Within r2SCAN, Cu3Mg2Si (#213) is found to have a bulk modulus of 110 GPa.
In experiments on BaMoO4 (I41/a), the bulk modulus is 56 GPa (scheelite, high-pressure synchrotron powder X-ray diffraction). scheelite-type BaMoO4 (I41/a) was studied in r2SCAN, where its bulk modulus equals 63 GPa.
Within r2SCAN, Tl2Ni2O7 (Fd-3m) is found to have a bulk modulus of 206 GPa.
Within r2SCAN, La3MnSi5 (#74) is found to have a bulk modulus of 82 GPa.
Within r2SCAN, Al8Lu3Tm (#160) is found to have a bulk modulus of 91 GPa.
Within r2SCAN, Pd13Te3 (#227) is found to have a bulk modulus of 148 GPa.
InPdSb (#64) was studied in r2SCAN, where its bulk modulus equals 92 GPa.
GeSbSc (#129) was studied in r2SCAN, where its bulk modulus equals 82 GPa.
Within r2SCAN+rVV10, CsGa3Te3Th3 (#12) is found to have a bulk modulus of 41 GPa.
brannerite-type thorium titanate was studied in r2SCAN, where its bulk modulus equals 162 GPa.
chalcopyrite BeCN2 (#122) was studied in r2SCAN+rVV10, where its bulk modulus equals 335 GPa.
AgCdInSe3 (#8) was studied in r2SCAN+rVV10, where its bulk modulus equals 53 GPa.
ScHfTiC2 (P-3m1) was studied in r2SCAN, where its bulk modulus equals 142 GPa.
CaGd3N4 (Pm-3m) was studied in r2SCAN, where its bulk modulus equals 143 GPa.
Li2GeO3 (lithium metagermanate) (#15) was studied in r2SCAN, where its bulk modulus equals 127 GPa.
Within r2SCAN, Pb12O17 (P2/m) is found to have a bulk modulus of 50 GPa.
GaO2Sn (#166) was studied in r2SCAN, where its bulk modulus equals 147 GPa.
As2CuLiSr2 (#59) was studied in r2SCAN+rVV10, where its bulk modulus equals 53 GPa.
Within r2SCAN, AuLa4Ni3 (#25) is found to have a bulk modulus of 62 GPa.
Within r2SCAN, Ba2Bi2O5 (Pbam) is found to have a bulk modulus of 71 GPa.
Within r2SCAN, Ca5Pd2Au (I4/mcm) is found to have a bulk modulus of 41 GPa.
Within r2SCAN, Ba3Ir2O9 (#166) is found to have a bulk modulus of 104 GPa.
WAsPSe2 (P3m1) was studied in r2SCAN+rVV10, where its bulk modulus equals 40 GPa.
C21Sc17Ta4Ti4 (#2) was studied in r2SCAN, where its bulk modulus equals 154 GPa.
Within r2SCAN, Ga2GeMgN4 (#121) is found to have a bulk modulus of 181 GPa.
BaThW4Si4C2 (P4/mmm) was studied in PBEsol, where its bulk modulus equals 171 GPa.
Within r2SCAN+U, Mo31NO47Si (#1) is found to have a bulk modulus of 197 GPa.
NaLiCd2Al2F12 (P312) was studied in r2SCAN+rVV10, where its bulk modulus equals 85 GPa.
Zr6C5O (C2/m) was studied in r2SCAN, where its bulk modulus equals 227 GPa.
Within r2SCAN, HfN2Sc (#141) is found to have a bulk modulus of 249 GPa.
BePtBr6 (P-1) was studied in r2SCAN, where its bulk modulus equals 7 GPa.
TlInTaWO6 (Imma) was studied in r2SCAN, where its bulk modulus equals 150 GPa.